r²SCAN+U run on MnRh2O4 (space group Fd-3m) (remark: without LO-TO splitting) finished: top zone-centre optical mode = 602 cm-1
DFT (r2SCAN) run on wurtzite-stannite Cu₂CdSiS₄ (remark: without LO-TO splitting) finished: top zone-centre optical mode = 518 cm-1
r²SCAN+U run on Sr₃FeRhO₆ (space group R3̄c) (remark: without LO-TO splitting) finished: top zone-centre optical mode = 623 cm-1
DFT (r2SCAN) run on Rb₂MgH₄ (space group Pnma) (remark: without LO-TO splitting) finished: top zone-centre optical mode = 1378 cm-1
PBEsol+U run on cubic perovskite BaPaO₃ (remark: has imaginary modes; without LO-TO splitting) finished: top zone-centre optical mode = 485 cm-1
DFT (r2SCAN) run on SnSbF₅ (space group Cc) (remark: without LO-TO splitting) finished: top zone-centre optical mode = 611 cm-1
DFT (r2SCAN) run on Fe5Co3 (space group Im-3m) (remark: without LO-TO splitting) finished: top zone-centre optical mode = 325 cm-1
DFT (r2SCAN) run on Zn₂SnTa₂O₈ (space group C2/c) (remark: has imaginary modes; without LO-TO splitting) finished: top zone-centre optical mode = 785 cm-1
r²SCAN+U run on SrV(PO₄)₂ (space group C2/m) (remark: without LO-TO splitting) finished: top zone-centre optical mode = 1184 cm-1
DFT (r2SCAN) run on V2O5 (space group C2/m) (remark: without LO-TO splitting) finished: top zone-centre optical mode = 1053 cm-1 [experiment: V2O5 (Pmmn): highest zone-centre phonon = 992 cm⁻¹ (Raman spectroscopy)]
DFT (r2SCAN) run on Mg3SeS2 (space group Immm) (remark: without LO-TO splitting) finished: top zone-centre optical mode = 281 cm-1
DFT (r2SCAN) run on barium yttrium oxide (space group Pnma) (remark: without LO-TO splitting) finished: top zone-centre optical mode = 573 cm-1
DFT (r2SCAN) run on L21 ScPd₂In (remark: without LO-TO splitting) finished: top zone-centre optical mode = 211 cm-1
DFT (r2SCAN) run on KZn₄P₃ (space group R3̄m) (remark: has imaginary modes; without LO-TO splitting) finished: top zone-centre optical mode = 328 cm-1
r²SCAN+U run on rubidium vanadyl phosphate (space group P2₁2₁2₁) (remark: without LO-TO splitting) finished: top zone-centre optical mode = 1157 cm-1
r²SCAN+rVV10 run on MgZn₃Te₄ (space group I4̄2m) (remark: without LO-TO splitting) finished: top zone-centre optical mode = 265 cm-1
DFT (r2SCAN) run on Mg₂ZnMoO₆ (space group R3) (remark: without LO-TO splitting) finished: top zone-centre optical mode = 812 cm-1
r²SCAN+U run on ZnMn₂SnO₆ (space group R3) (remark: without LO-TO splitting) finished: top zone-centre optical mode = 619 cm-1
DFT (r2SCAN) run on Lu₁₁Y₅O₂₄ (space group C2) (remark: without LO-TO splitting) finished: top zone-centre optical mode = 607 cm-1
DFT (r2SCAN) run on Gd₂VO₄(AsO₄) (space group I4̄m2) (remark: without LO-TO splitting) finished: top zone-centre optical mode = 902 cm-1
DFT (r2SCAN) run on RuIn3 (space group P42/mnm) (remark: without LO-TO splitting) finished: top zone-centre optical mode = 246 cm-1
r²SCAN+U run on brownmillerite-type Sr₂Fe₂O₅ (space group Ima2) (remark: without LO-TO splitting) finished: top zone-centre optical mode = 695 cm-1 [experiment: highest zone-centre phonon = 660 cm⁻¹ (Raman)]
r²SCAN+U run on manganese(II) orthovanadate (space group Cmce) (remark: without LO-TO splitting) finished: top zone-centre optical mode = 860 cm-1
DFT (r2SCAN) run on Tl₂Fe₃S₄ (space group Ibam) (remark: without LO-TO splitting) finished: top zone-centre optical mode = 345 cm-1
DFT (r2SCAN) run on CaMg₂MnS₄ (space group I4/mmm) (remark: without LO-TO splitting) finished: top zone-centre optical mode = 351 cm-1
DFT (r2SCAN) run on Mg3Al2N4 (space group C2/c) (remark: without LO-TO splitting) finished: top zone-centre optical mode = 799 cm-1
r²SCAN+U run on LaNiIrO₆ (space group P312) (remark: has imaginary modes; without LO-TO splitting) finished: top zone-centre optical mode = 738 cm-1
DFT (r2SCAN) run on KNOF₂ (space group Pnma) (remark: without LO-TO splitting) finished: top zone-centre optical mode = 2061 cm-1
DFT (r2SCAN) run on EuPtSi (space group P2₁3) (remark: without LO-TO splitting) finished: top zone-centre optical mode = 402 cm-1
r²SCAN+U run on BaCo₂(PO₄)₂·H₂O (space group C2) (remark: has imaginary modes; without LO-TO splitting) finished: top zone-centre optical mode = 3671 cm-1
r²SCAN+U run on Ni₇(TeO₃)₆Cl₂ (space group R3̄) (remark: without LO-TO splitting) finished: top zone-centre optical mode = 803 cm-1
DFT (r2SCAN) run on lisiguangite (BiCuPtS₃) (remark: without LO-TO splitting) finished: top zone-centre optical mode = 370 cm-1